DFT-PBE predicts that LiAg₂ (space group P6̄2m, no. 189) (-2.4% uniaxial strain along [1-100]) has a lattice constant a of 7.645 Å, a lattice constant c of 2.890 Å, a density of 7.458 g/cm³, a mean distance to the nearest neighbour of 2.693 Å, a shortest distance from Ag to its first shell of neighbours of 2.653 Å and a longest distance from Ag to its first shell of neighbours of 2.987 Å.
Measurements on YSr2TaO6 (P21/c) at ambient pressure find a volume of 14.04 Å³/atom (293 K, diffraction). DFT-PBE gives YSr2TaO6 (space group P4/mmm) (at 12 GPa) a volume of 13.8 Å³/atom.
BLYP+D3 gives MgHg₅S₆ (space group P3m1, no. 156) (remark: doubtful: so small a gap may close between the k-points) a calculated band gap of 0.06 eV.
PET-OMat-S (machine-learned potential) gives InGaAsP (space group Cm) (-1% biaxial strain in the (010) plane) an energy relative to the unstrained cell of 1.916 meV/atom and a mean in-plane stress, positive in tension of -1.235 GPa.